Relaxed structures from a DFT study of Ag on Y's site in YOF (R-3m)

They can include metastable forms and reference structures, such as a clean host or a free molecule. Learned potentials proposed many of the starting structures, and made any amorphous part.

A periodic cell (AgF22O22Y21, charge -2), relaxed in r2SCAN with forces of up to 0.20 eV/Å left:
66
Lattice="7.5924 -6.5752 0 -7.5924 -2.1917 6.2998 -1.8981 -7.6711 -6.2998" pbc="T T T"
F 0.085 -8.823 -5.661
Y -1.889 -9.866 -4.553
Y 1.93 -9.873 -4.569
Y 3.814 -13.165 -4.536
O -1.888 -7.685 -4.334
O 0.046 -10.959 -4.016
O 3.829 -10.963 -4.01
O 1.921 -7.691 -4.032
O 0.01 -13.149 -2.277
O -1.897 -10.018 -2.338
O -5.722 -9.882 -2.318
O 1.922 -9.873 -2.32
O 5.69 -9.834 -2.297
O -3.928 -6.507 -2.306
O 0.146 -6.499 -2.314
Ag -1.897 -7.675 -1.895
Y -3.785 -10.943 -1.753
Y 3.809 -10.981 -1.732
Y 0.001 -10.934 -1.738
Y -5.671 -7.677 -1.728
Y 1.883 -7.681 -1.742
Y 5.683 -7.666 -1.731
Y -0.023 -4.404 -1.72
F -5.666 -12.081 -0.712
F -1.898 -12.065 -0.682
F -7.597 -8.783 -0.685
F 3.766 -8.784 -0.693
F -0.015 -2.174 -0.679
F 1.857 -12.028 -0.634
F -3.979 -8.868 -0.588
F 0.165 -8.862 -0.595
F 1.947 -5.448 -0.636
F -1.895 -5.28 -0.577
F 5.607 -7.707 0.648
F -1.883 -14.18 0.655
F -3.773 -11.009 0.693
F -0.043 -10.986 0.721
F -5.742 -7.629 0.723
F 1.922 -7.635 0.709
F -3.866 -4.377 0.715
F 0.058 -4.367 0.718
F 3.839 -4.385 0.696
F -1.909 -7.655 0.817
Y -1.9 -12.052 1.737
Y -3.791 -8.753 1.713
Y 3.773 -8.775 1.727
Y -0.033 -8.745 1.708
Y -5.731 -5.471 1.749
Y -1.903 -5.493 1.716
Y -7.595 -8.77 1.762
Y 1.92 -5.473 1.752
O -1.915 -9.857 2.297
O 1.854 -9.857 2.292
O -7.619 -6.56 2.309
O -3.827 -6.558 2.305
O 0.021 -6.557 2.298
O 3.795 -6.596 2.294
O -1.929 -3.295 2.263
O -3.798 -8.759 4.015
O -0.016 -8.755 4.01
O -5.709 -5.47 4.026
O -1.892 -5.49 4.001
Y -3.802 -6.571 4.563
Y 0.006 -6.561 4.572
Y -5.712 -3.279 4.566
F -1.894 -7.666 5.614

A periodic cell (AgF22O22Y21), relaxed in r2SCAN with forces of up to 0.11 eV/Å left:
66
Lattice="7.5924 -6.5752 0 -7.5924 -2.1917 6.2998 -1.8981 -7.6711 -6.2998" pbc="T T T"
F -0.02 -8.773 -5.612
Y -1.904 -9.956 -4.633
Y 1.908 -9.855 -4.551
Y 3.756 -13.128 -4.52
O 0.008 -10.968 -3.979
O 3.801 -10.931 -4.024
O -1.843 -7.699 -3.991
O 1.91 -7.655 -4.018
O -3.93 -6.499 -2.359
O 0.029 -13.176 -2.286
O -1.923 -9.908 -2.31
O 1.904 -9.849 -2.267
O 5.699 -9.838 -2.317
O 0.021 -6.542 -2.323
Ag -1.249 -8.051 -2.161
Y -3.847 -10.955 -1.716
Y 0.063 -11.044 -1.715
Y 3.832 -11.013 -1.725
Y -5.623 -7.691 -1.744
Y 1.999 -7.667 -1.737
Y 5.695 -7.654 -1.738
Y -0.047 -4.358 -1.722
F -1.88 -12.066 -0.709
F -5.705 -12.044 -0.668
F -7.579 -8.78 -0.683
F -0.032 -8.76 -0.658
F 3.836 -8.728 -0.671
F 1.899 -5.503 -0.719
F -0.017 -2.203 -0.683
F 1.878 -12.042 -0.649
F -3.928 -8.863 -0.635
F -1.881 -5.309 -0.618
F -1.89 -14.304 0.704
F -3.776 -10.997 0.69
F -0.013 -10.945 0.678
F 1.874 -7.691 0.652
F -5.709 -7.634 0.687
F 5.771 -7.641 0.716
F -3.841 -4.366 0.701
F 0.072 -4.384 0.689
F 3.787 -4.383 0.703
F -1.897 -7.661 0.805
Y -7.517 -8.713 1.647
Y -1.905 -12.044 1.73
Y 3.789 -8.788 1.722
Y -3.753 -8.741 1.674
Y -0.031 -8.743 1.747
Y -5.703 -5.456 1.749
Y -1.912 -5.516 1.703
Y 1.909 -5.505 1.737
O -1.897 -9.871 2.297
O 1.871 -9.848 2.295
O -7.591 -6.578 2.293
O -3.827 -6.557 2.302
O 0.016 -6.556 2.313
O 3.78 -6.618 2.252
O -1.883 -3.305 2.274
O -3.776 -8.758 3.991
O -0.01 -8.755 4.021
O -5.715 -5.465 4.026
O -1.914 -5.478 4.012
O -3.809 -2.228 3.972
Y -3.804 -6.565 4.562
Y -0.014 -6.565 4.568
Y -5.703 -3.281 4.555
F -1.917 -7.657 5.614

A periodic cell (AgF22O22Y21, atomic moments summing to 1.8 μB), relaxed in r2SCAN with forces of up to 0.10 eV/Å left:
66
Lattice="7.5924 -6.5752 0 -7.5924 -2.1917 6.2998 -1.8981 -7.6711 -6.2998" pbc="T T T"
F -0.002 -8.779 -5.613
Y 3.797 -13.156 -4.602
Y -1.896 -9.929 -4.579
Y 1.91 -9.864 -4.552
O -1.866 -7.694 -4.073
O 0.015 -10.958 -3.981
O 3.799 -11.015 -3.979
O 1.902 -7.657 -4.012
O 0.02 -13.164 -2.278
O -5.716 -9.885 -2.329
O -1.926 -9.917 -2.306
O 1.935 -9.859 -2.297
O 5.696 -9.831 -2.327
O -3.672 -6.647 -2.297
O 0.012 -6.529 -2.309
Ag -1.797 -7.745 -1.914
Y 5.697 -7.656 -1.758
Y -3.82 -10.974 -1.734
Y 0.035 -10.958 -1.718
Y 3.859 -10.957 -1.712
Y -5.663 -7.725 -1.713
Y 1.91 -7.678 -1.731
Y -0.017 -4.369 -1.725
F 1.97 -12.086 -0.761
F -5.7 -12.055 -0.689
F -1.898 -12.063 -0.694
F -7.565 -8.783 -0.686
F 0.086 -8.801 -0.674
F 3.816 -8.774 -0.691
F 1.905 -5.48 -0.703
F -0.011 -2.189 -0.687
F -3.962 -8.89 -0.606
F -1.886 -5.275 -0.605
F -1.883 -14.268 0.678
F -3.792 -11.039 0.727
F 0.022 -11.002 0.656
F -1.902 -7.662 0.685
F 5.707 -7.671 0.689
F -5.725 -7.625 0.699
F 1.948 -7.642 0.695
F -3.852 -4.366 0.707
F 0.07 -4.369 0.708
F 3.797 -4.382 0.69
Y -1.894 -12.059 1.722
Y -3.769 -8.757 1.698
Y 3.794 -8.778 1.726
Y -7.543 -8.736 1.715
Y -0.014 -8.746 1.697
Y -5.697 -5.466 1.741
Y -1.902 -5.508 1.702
Y 1.918 -5.48 1.755
O -1.884 -9.864 2.262
O 1.871 -9.85 2.279
O -7.596 -6.566 2.297
O -3.803 -6.576 2.286
O 0.014 -6.567 2.282
O 3.837 -6.555 2.323
O -1.904 -3.31 2.275
O -3.783 -8.769 3.999
O -0.008 -8.753 4.001
O -5.697 -5.47 4.002
O -1.9 -5.496 4.004
Y -3.801 -6.578 4.552
Y 0.005 -6.566 4.55
Y -5.711 -3.287 4.551
F -1.899 -7.672 5.627

A periodic cell (AgF22O22Y21, charge +2), relaxed in r2SCAN with forces of up to 0.16 eV/Å left:
66
Lattice="7.5924 -6.5752 0 -7.5924 -2.1917 6.2998 -1.8981 -7.6711 -6.2998" pbc="T T T"
F -0.029 -8.756 -5.536
Y 3.876 -13.04 -4.799
Y -1.944 -9.882 -4.593
Y 1.893 -9.831 -4.523
O -0.016 -10.943 -3.974
O 1.921 -7.62 -3.988
O 3.816 -11.063 -3.865
O -1.837 -7.594 -3.92
O -4.401 -7.624 -3.121
O 0.008 -13.177 -2.279
O -1.913 -9.869 -2.276
O 5.692 -9.765 -2.295
O 1.898 -9.786 -2.242
O 0.041 -6.518 -2.245
Ag -1.213 -8.033 -2.11
Y 5.728 -7.606 -1.756
Y 0.068 -11.029 -1.719
Y -3.864 -10.922 -1.697
Y 2.008 -7.6 -1.705
Y -0.075 -4.334 -1.689
Y 3.836 -10.775 -1.649
Y -5.854 -7.821 -1.514
F 2.175 -12.202 -0.968
F -1.9 -12.011 -0.72
F 1.896 -5.453 -0.67
F -2.021 -5.362 -0.715
F -0.02 -2.17 -0.658
F -5.73 -12.038 -0.635
F -7.661 -8.81 -0.605
F -3.993 -8.83 -0.579
F 0.021 -8.742 -0.614
F 3.836 -8.714 -0.645
F 0.111 -11.058 0.593
F -1.877 -14.217 0.662
F -5.782 -7.571 0.727
F 5.767 -7.583 0.673
F -0.003 -4.35 0.693
F 3.814 -4.374 0.716
F -3.887 -4.335 0.714
F -3.794 -11.058 0.759
F -1.899 -7.637 0.796
F 2.006 -7.589 0.772
Y -1.887 -12.031 1.747
Y -7.518 -8.706 1.74
Y -3.723 -8.731 1.708
Y -0.009 -8.698 1.747
Y -1.943 -5.5 1.694
Y 1.84 -5.408 1.731
Y 3.782 -8.831 1.783
Y -5.721 -5.451 1.808
O -1.848 -9.864 2.259
O 1.849 -9.848 2.311
O -7.626 -6.565 2.349
O 3.866 -6.566 2.313
O -3.841 -6.548 2.302
O 0.001 -6.502 2.284
O -1.905 -3.272 2.296
O -3.753 -8.733 4.012
O -0.011 -8.699 4.013
O -5.743 -5.465 4.037
O -1.941 -5.434 3.997
O -3.895 -2.243 4.019
Y -0.047 -6.502 4.522
Y -3.828 -6.521 4.551
Y -5.759 -3.302 4.591
F -1.904 -7.598 5.562

A periodic cell (AgF22O22Y21, charge -4), relaxed in r2SCAN with forces of up to 0.11 eV/Å left:
66
Lattice="7.5924 -6.5752 0 -7.5924 -2.1917 6.2998 -1.8981 -7.6711 -6.2998" pbc="T T T"
F 0.075 -8.825 -5.66
Y -1.905 -9.885 -4.581
Y 1.939 -9.861 -4.589
Y 3.817 -13.174 -4.526
O -1.887 -7.691 -4.325
O 3.821 -10.977 -4.011
O 0.047 -10.944 -4.029
O 1.91 -7.694 -4.048
O -1.881 -10.004 -2.359
O 0.014 -13.152 -2.294
O -5.712 -9.861 -2.329
O 1.919 -9.891 -2.333
O 5.692 -9.837 -2.31
O -3.932 -6.503 -2.3
O 0.124 -6.493 -2.325
O 3.677 -6.641 -2.236
Ag -1.898 -7.67 -1.882
Y -3.78 -10.893 -1.751
Y -0.011 -10.955 -1.74
Y 3.828 -10.965 -1.721
Y -5.692 -7.67 -1.716
Y 1.837 -7.706 -1.737
Y -0.018 -4.387 -1.716
F -5.677 -12.074 -0.706
F -1.88 -12.058 -0.688
F 1.86 -12.022 -0.657
F -7.583 -8.787 -0.681
F 3.759 -8.806 -0.696
F -0.013 -2.181 -0.678
F 0.154 -8.884 -0.578
F -3.981 -8.844 -0.566
F 1.94 -5.431 -0.648
F -1.894 -5.273 -0.569
F -1.889 -14.205 0.631
F -1.905 -7.659 0.645
F 5.609 -7.7 0.624
F -3.784 -11.03 0.673
F -0.037 -11.011 0.696
F -5.776 -7.618 0.693
F 1.943 -7.626 0.68
F -3.874 -4.371 0.693
F 3.852 -4.378 0.685
F 0.07 -4.347 0.696
Y -1.902 -12.093 1.713
Y -7.577 -8.775 1.739
Y 3.774 -8.786 1.701
Y 1.959 -5.453 1.724
Y -5.765 -5.438 1.739
Y -3.694 -8.694 1.781
Y -0.129 -8.686 1.776
Y -1.906 -5.603 1.778
O -1.914 -9.973 2.223
O -3.926 -6.507 2.232
O 0.113 -6.494 2.226
O -1.928 -3.282 2.246
O 1.86 -9.838 2.275
O -7.626 -6.58 2.3
O 3.813 -6.598 2.288
O -5.71 -5.482 4.008
O -1.89 -5.344 4.05
O 0.1 -8.822 4.058
Y -1.907 -9.742 4.484
Y -3.695 -6.635 4.478
Y -0.101 -6.62 4.487
Y -5.668 -3.315 4.558
F -1.897 -7.666 5.69

A periodic cell (AgF22O22Y21, charge -3, atomic moments summing to 0.6 μB), relaxed in r2SCAN with forces of up to 0.15 eV/Å left:
66
Lattice="7.5924 -6.5752 0 -7.5924 -2.1917 6.2998 -1.8981 -7.6711 -6.2998" pbc="T T T"
F 0.079 -8.826 -5.652
Y -1.898 -9.876 -4.564
Y 1.935 -9.867 -4.576
Y 3.816 -13.172 -4.525
O -1.887 -7.687 -4.322
O 0.046 -10.953 -4.017
O 3.824 -10.971 -4.007
O 1.918 -7.69 -4.037
O 0.007 -13.154 -2.279
O -1.888 -10.006 -2.348
O -5.716 -9.871 -2.32
O 1.919 -9.882 -2.323
O 5.691 -9.832 -2.299
O 3.72 -6.616 -2.251
O -3.93 -6.505 -2.299
O 0.13 -6.497 -2.317
Ag -1.897 -7.67 -1.868
Y 5.684 -7.603 -1.769
Y 3.816 -10.973 -1.721
Y -3.78 -10.91 -1.744
Y -0.008 -10.943 -1.733
Y -5.682 -7.673 -1.715
Y 1.854 -7.695 -1.731
Y -0.019 -4.397 -1.712
F -5.67 -12.078 -0.702
F -1.888 -12.059 -0.682
F -7.588 -8.783 -0.673
F 3.762 -8.797 -0.688
F -0.015 -2.179 -0.673
F 1.859 -12.024 -0.644
F -3.977 -8.853 -0.573
F 0.156 -8.875 -0.581
F 1.94 -5.439 -0.641
F -1.897 -5.275 -0.571
F -1.885 -14.191 0.647
F 5.608 -7.704 0.639
F -3.778 -11.016 0.69
F -0.039 -10.997 0.715
F -1.907 -7.657 0.72
F -5.753 -7.625 0.714
F 1.929 -7.632 0.699
F -3.868 -4.378 0.711
F 0.06 -4.361 0.713
F 3.842 -4.383 0.692
Y -1.901 -12.074 1.729
Y 3.774 -8.781 1.717
Y -5.749 -5.454 1.749
Y 1.941 -5.463 1.742
Y -7.586 -8.774 1.753
Y -3.741 -8.721 1.755
Y -0.083 -8.714 1.752
Y -1.904 -5.55 1.755
O -1.914 -9.923 2.264
O 1.856 -9.846 2.287
O -7.622 -6.571 2.311
O 3.804 -6.597 2.296
O -3.884 -6.528 2.274
O 0.074 -6.521 2.267
O -1.929 -3.291 2.257
O 0.057 -8.798 4.044
O -5.703 -5.48 4.023
O -1.889 -5.397 4.035
Y -3.739 -6.609 4.525
Y -0.052 -6.594 4.533
Y -5.685 -3.301 4.57
F -1.895 -7.665 5.668

A periodic cell (AgF22O22Y21, charge -1, atomic moments summing to 0.9 μB), relaxed in r2SCAN with forces of up to 0.14 eV/Å left:
66
Lattice="7.5924 -6.5752 0 -7.5924 -2.1917 6.2998 -1.8981 -7.6711 -6.2998" pbc="T T T"
F -0.003 -8.775 -5.609
Y -1.893 -9.918 -4.553
Y 1.915 -9.859 -4.566
Y 3.763 -13.135 -4.549
O -1.893 -7.679 -4.072
O 0.032 -10.962 -4.004
O 3.811 -10.964 -4.011
O 1.921 -7.674 -4.03
O 0.005 -13.156 -2.28
O -1.899 -9.967 -2.317
O -5.721 -9.881 -2.321
O 1.929 -9.865 -2.315
O 5.692 -9.832 -2.313
O -3.871 -6.534 -2.306
O 0.091 -6.531 -2.312
Ag -1.901 -7.685 -1.951
Y 3.821 -10.969 -1.726
Y -3.804 -10.948 -1.738
Y 0.016 -10.939 -1.724
Y -5.675 -7.686 -1.725
Y 1.891 -7.682 -1.733
Y 5.688 -7.659 -1.742
Y -0.025 -4.395 -1.723
F -5.703 -12.056 -0.687
F -1.902 -12.079 -0.681
F 1.887 -12.038 -0.668
F -7.589 -8.782 -0.681
F 3.802 -8.767 -0.679
F 1.919 -5.46 -0.665
F -0.013 -2.186 -0.678
F -3.965 -8.865 -0.61
F 0.157 -8.857 -0.613
F -1.893 -5.29 -0.605
F -1.889 -14.263 0.688
F -3.779 -11.009 0.695
F -0.027 -10.997 0.706
F -1.906 -7.659 0.7
F 5.692 -7.665 0.691
F -5.735 -7.63 0.711
F 1.929 -7.635 0.703
F -3.852 -4.371 0.712
F 0.051 -4.369 0.718
F 3.812 -4.381 0.694
Y -1.9 -12.053 1.731
Y -3.778 -8.755 1.7
Y 3.782 -8.772 1.728
Y -0.026 -8.747 1.695
Y -5.715 -5.464 1.742
Y -1.911 -5.5 1.705
Y -7.549 -8.744 1.751
Y 1.906 -5.482 1.752
O -1.904 -9.852 2.282
O 1.862 -9.851 2.286
O -7.607 -6.567 2.304
O -3.813 -6.57 2.292
O 0.001 -6.567 2.292
O 3.796 -6.583 2.296
O -1.915 -3.3 2.271
O -3.794 -8.761 4.006
O -0.014 -8.755 4.008
O -5.706 -5.469 4.012
O -1.907 -5.486 4.004
Y -3.807 -6.574 4.556
Y -0.004 -6.565 4.564
Y -5.716 -3.28 4.558
F -1.903 -7.665 5.621

A periodic cell (AgF22O22Y21, charge +1, atomic moments summing to 0.8 μB), relaxed in r2SCAN with forces of up to 0.22 eV/Å left:
66
Lattice="7.5924 -6.5752 0 -7.5924 -2.1917 6.2998 -1.8981 -7.6711 -6.2998" pbc="T T T"
F -0.034 -8.774 -5.597
Y 3.787 -13.166 -4.668
Y -1.908 -9.968 -4.63
Y 1.891 -9.86 -4.547
O 0.01 -10.973 -3.979
O 3.77 -11.028 -3.962
O -1.869 -7.699 -3.967
O 1.908 -7.656 -4.024
O -3.858 -6.489 -2.374
O 0.034 -13.184 -2.287
O -5.717 -9.892 -2.314
O -1.916 -9.915 -2.303
O 1.915 -9.836 -2.261
O 5.693 -9.832 -2.324
O 0.019 -6.545 -2.317
Ag -1.224 -8.071 -2.157
Y 5.709 -7.647 -1.766
Y -3.847 -10.966 -1.715
Y 0.073 -11.049 -1.712
Y 3.856 -10.882 -1.662
Y -5.701 -7.743 -1.717
Y 2.005 -7.65 -1.741
Y -0.04 -4.361 -1.724
F -1.875 -12.069 -0.708
F 1.933 -12.069 -0.704
F -5.716 -12.042 -0.669
F -7.584 -8.784 -0.678
F -3.913 -8.829 -0.663
F -0.008 -8.765 -0.658
F 3.849 -8.714 -0.667
F 1.901 -5.498 -0.72
F -0.021 -2.206 -0.691
F -1.911 -5.323 -0.638
F -1.896 -14.303 0.693
F -3.782 -11.037 0.708
F 0.009 -10.969 0.666
F 1.915 -7.675 0.67
F -5.715 -7.638 0.681
F 5.773 -7.647 0.697
F 0.062 -4.389 0.681
F 3.799 -4.388 0.682
F -3.841 -4.346 0.702
F -1.889 -7.663 0.796
Y -1.893 -12.053 1.729
Y 3.792 -8.782 1.742
Y -7.516 -8.719 1.657
Y -3.745 -8.743 1.674
Y -0.019 -8.741 1.739
Y -5.702 -5.458 1.748
Y -1.908 -5.521 1.704
Y 1.917 -5.498 1.732
O -1.882 -9.886 2.275
O 1.882 -9.849 2.294
O -7.597 -6.582 2.291
O -3.826 -6.557 2.284
O 0.026 -6.551 2.299
O 3.841 -6.57 2.297
O -1.889 -3.302 2.28
O -3.765 -8.755 3.979
O -0.005 -8.75 4.011
O -5.72 -5.471 4.016
O -1.913 -5.48 4.01
Y -3.812 -6.559 4.541
Y -0.011 -6.56 4.544
Y -5.714 -3.295 4.555
F -1.91 -7.663 5.599

A periodic cell (AgF22O22Y21, charge +3, atomic moments summing to 0.9 μB), relaxed in r2SCAN with forces of up to 0.46 eV/Å left:
66
Lattice="7.5924 -6.5752 0 -7.5924 -2.1917 6.2998 -1.8981 -7.6711 -6.2998" pbc="T T T"
F -0.055 -8.746 -5.526
Y 3.952 -12.967 -4.88
Y -1.96 -9.872 -4.588
Y 1.881 -9.826 -4.534
O -0.041 -10.935 -3.982
O 1.918 -7.639 -3.977
O 3.82 -11.059 -3.89
O -1.895 -7.595 -3.879
O 2.133 -14.148 -3.818
O -4.353 -7.393 -3.011
O 0.075 -13.23 -2.361
O -1.919 -9.867 -2.259
O 1.903 -9.816 -2.255
O 5.679 -9.766 -2.307
O 0.03 -6.523 -2.234
Ag -1.238 -8.025 -2.07
Y 5.719 -7.609 -1.755
Y 0.087 -11.036 -1.734
Y -3.855 -10.949 -1.691
Y 3.837 -10.789 -1.663
Y 2.009 -7.62 -1.703
Y -0.092 -4.33 -1.697
Y -5.881 -7.876 -1.403
F 2.17 -12.24 -0.963
F -1.862 -12.038 -0.769
F 1.868 -5.454 -0.688
F -2.037 -5.401 -0.746
F -5.743 -12.044 -0.633
F -7.688 -8.822 -0.589
F -3.985 -8.828 -0.592
F 0.078 -8.73 -0.615
F 3.829 -8.734 -0.64
F -0.057 -2.139 -0.645
F -1.834 -14.189 0.636
F 0.111 -11.061 0.589
F -3.782 -11.066 0.735
F 5.684 -7.537 0.737
F -3.892 -4.362 0.708
F 3.809 -4.438 0.728
F -0.041 -4.336 0.676
F -1.901 -7.657 0.754
F -5.787 -7.603 0.788
F 2.121 -7.528 0.851
Y -1.869 -12.007 1.735
Y -3.726 -8.741 1.715
Y -0.012 -8.712 1.733
Y -1.965 -5.516 1.667
Y 1.766 -5.367 1.654
Y 3.762 -8.903 1.764
Y -7.528 -8.726 1.78
Y -5.731 -5.469 1.811
O -0.013 -6.501 2.247
O -1.846 -9.856 2.265
O 1.852 -9.863 2.304
O -3.846 -6.559 2.303
O -1.915 -3.269 2.296
O -7.636 -6.574 2.353
O -3.76 -8.741 4.016
O -0.005 -8.704 3.994
O -5.754 -5.464 4.039
O -1.941 -5.44 3.978
O -3.885 -2.211 3.998
Y -3.832 -6.528 4.542
Y -0.042 -6.515 4.474
Y -5.768 -3.308 4.594
F -1.881 -7.584 5.519

A periodic cell (AgF22O22Y21, charge +1, atomic moments summing to 0.9 μB), relaxed in r2SCAN with forces of up to 0.13 eV/Å left:
66
Lattice="7.5924 -6.5752 0 -7.5924 -2.1917 6.2998 -1.8981 -7.6711 -6.2998" pbc="T T T"
F 0.014 -8.775 -5.565
Y 3.917 -13.066 -4.809
Y -1.935 -9.839 -4.548
Y 1.901 -9.841 -4.538
O -0.012 -10.93 -3.989
O -1.858 -7.592 -4.047
O 1.929 -7.645 -3.991
O 1.989 -14.205 -3.935
O 3.836 -11.08 -3.874
O -4.373 -7.577 -3.076
O 0.003 -13.147 -2.27
O -1.925 -9.92 -2.28
O 1.913 -9.823 -2.285
O 5.688 -9.773 -2.29
O 0.084 -6.491 -2.24
Ag -1.503 -7.873 -1.948
Y 5.716 -7.617 -1.757
Y -3.835 -10.922 -1.714
Y 0.018 -10.944 -1.723
Y 3.826 -10.785 -1.666
Y 1.945 -7.621 -1.706
Y -0.054 -4.354 -1.696
Y -5.871 -7.807 -1.503
F 2.192 -12.21 -0.908
F -5.711 -12.052 -0.656
F -1.923 -12.022 -0.695
F 3.797 -8.731 -0.655
F -2.039 -5.405 -0.737
F -7.675 -8.81 -0.605
F -3.982 -8.804 -0.592
F 0.184 -8.801 -0.567
F 1.919 -5.429 -0.645
F -0.025 -2.152 -0.649
F -1.868 -14.18 0.64
F 0.097 -11.105 0.599
F -1.883 -7.653 0.734
F 5.682 -7.614 0.668
F -0.018 -4.353 0.69
F 3.828 -4.38 0.714
F -3.867 -4.34 0.719
F -3.792 -11.043 0.753
F -5.785 -7.598 0.756
F 2.054 -7.545 0.815
Y -1.875 -12.036 1.742
Y -3.74 -8.746 1.714
Y 0.003 -8.706 1.727
Y -1.933 -5.49 1.684
Y 1.846 -5.386 1.738
Y 3.791 -8.821 1.777
Y -7.539 -8.733 1.797
Y -5.716 -5.461 1.789
O -1.848 -9.858 2.254
O 1.854 -9.854 2.296
O -7.629 -6.556 2.347
O -3.824 -6.559 2.29
O 0.007 -6.507 2.276
O -1.915 -3.272 2.284
O -3.769 -8.742 4.012
O -0.007 -8.707 4.008
O -5.729 -5.47 4.023
O -1.929 -5.441 3.98
O -3.896 -2.228 4.015
Y -3.818 -6.534 4.546
Y -0.039 -6.506 4.524
Y -5.755 -3.304 4.592
F -1.898 -7.609 5.54

A periodic cell (AgF22O22Y21, charge -1, atomic moments summing to 0.9 μB), relaxed in r2SCAN with forces of up to 0.20 eV/Å left:
66
Lattice="7.5924 -6.5752 0 -7.5924 -2.1917 6.2998 -1.8981 -7.6711 -6.2998" pbc="T T T"
F -0.044 -8.772 -5.62
Y 3.746 -13.142 -4.564
Y -1.924 -9.919 -4.569
Y 1.884 -9.867 -4.579
O -0.005 -10.969 -4.03
O 3.779 -10.967 -4.036
O -1.936 -7.694 -4.044
O 1.898 -7.692 -4.047
O -0.019 -13.164 -2.295
O -1.912 -9.969 -2.331
O 1.901 -9.878 -2.331
O 5.664 -9.842 -2.329
O -3.877 -6.532 -2.317
O 0.085 -6.528 -2.347
Ag -2.038 -7.753 -1.922
Y -3.827 -10.964 -1.754
Y 1.848 -7.68 -1.751
Y 5.66 -7.672 -1.752
Y 3.795 -10.967 -1.742
Y -0.008 -10.945 -1.741
Y -5.706 -7.688 -1.735
Y -0.048 -4.421 -1.744
F -5.734 -12.054 -0.697
F -1.926 -12.089 -0.693
F 1.866 -12.046 -0.69
F -7.609 -8.778 -0.69
F 0.096 -8.836 -0.654
F 3.774 -8.773 -0.689
F 1.891 -5.465 -0.671
F -0.043 -2.202 -0.683
F -3.949 -8.848 -0.649
F -1.925 -5.327 -0.645
F -1.914 -14.291 0.683
F -3.804 -11.004 0.67
F -0.044 -10.999 0.679
F -5.744 -7.651 0.693
F -1.938 -7.678 0.667
F 5.673 -7.674 0.678
F 1.898 -7.649 0.683
F -3.87 -4.383 0.694
F 0.016 -4.391 0.692
F 3.786 -4.392 0.675
Y -1.926 -12.06 1.719
Y -3.808 -8.766 1.691
Y -0.055 -8.755 1.679
Y 3.758 -8.778 1.719
Y -5.74 -5.476 1.731
Y -1.936 -5.514 1.686
Y 1.878 -5.489 1.735
Y -7.585 -8.761 1.76
O -1.93 -9.86 2.27
O 1.838 -9.856 2.273
O -7.633 -6.569 2.277
O -3.839 -6.578 2.279
O -0.026 -6.576 2.282
O 3.774 -6.585 2.286
O -1.935 -3.306 2.255
O -3.82 -8.768 3.995
O -0.038 -8.767 4.002
O -5.733 -5.48 4.001
O -1.932 -5.491 3.995
O -3.842 -2.217 3.971
Y -3.835 -6.584 4.545
Y -5.741 -3.289 4.548
Y -0.029 -6.58 4.554
F -1.936 -7.669 5.614

A periodic cell (AgF22O22Y21, charge -4), relaxed in r2SCAN with forces of up to 0.14 eV/Å left:
66
Lattice="7.5924 -6.5752 0 -7.5924 -2.1917 6.2998 -1.8981 -7.6711 -6.2998" pbc="T T T"
F 0.076 -8.946 -5.691
Y 1.932 -9.965 -4.602
Y 3.864 -13.207 -4.528
Y -1.862 -9.885 -4.53
O -1.858 -7.713 -4.439
O 1.931 -7.851 -4.138
O 0.071 -11.015 -3.982
O 3.823 -11.011 -4.02
O -1.875 -10.01 -2.341
O -5.712 -9.891 -2.298
O 1.95 -9.886 -2.345
O 5.682 -9.85 -2.337
O -3.863 -6.543 -2.306
O 0.03 -13.192 -2.229
O 3.909 -6.673 -2.221
Ag -1.177 -7.273 -1.996
Y 1.886 -7.617 -1.821
Y 0.054 -4.485 -1.79
Y -3.759 -10.95 -1.741
Y 3.821 -11.004 -1.737
Y 0.024 -10.931 -1.726
Y -5.603 -7.683 -1.723
Y 5.733 -7.735 -1.703
F -5.639 -12.133 -0.723
F -1.877 -12.058 -0.703
F 3.755 -8.849 -0.666
F -0.039 -2.268 -0.659
F 1.886 -12.027 -0.65
F -3.956 -8.893 -0.564
F -7.574 -8.804 -0.616
F 0.286 -8.981 -0.515
F 1.881 -5.471 -0.501
F -1.912 -5.071 -0.485
F -1.911 -14.172 0.629
F -5.709 -7.604 0.647
F -3.766 -11.058 0.655
F -0.032 -11.035 0.743
F 5.592 -7.748 0.655
F 1.954 -7.644 0.728
F 3.831 -4.46 0.678
F -1.909 -7.652 0.829
F -3.917 -4.417 0.785
F 0.073 -4.397 0.826
Y -1.946 -12.037 1.723
Y -0.042 -8.772 1.72
Y 3.758 -8.817 1.731
Y -1.874 -5.499 1.743
Y -7.489 -8.734 1.78
Y -3.861 -8.731 1.787
Y -5.746 -5.56 1.833
Y 1.929 -5.52 1.807
O -1.92 -9.853 2.288
O 1.839 -9.866 2.313
O 0.038 -6.604 2.339
O 3.823 -6.627 2.316
O -7.739 -6.532 2.252
O -3.765 -6.546 2.313
O -1.936 -3.297 2.286
O -5.949 -7.859 3.345
O -0.005 -8.78 4.049
O -1.883 -5.514 4.021
O -5.713 -5.366 4.07
Y -3.929 -6.672 4.526
Y -0.016 -6.583 4.604
Y -5.696 -3.259 4.598
F -1.886 -7.693 5.631
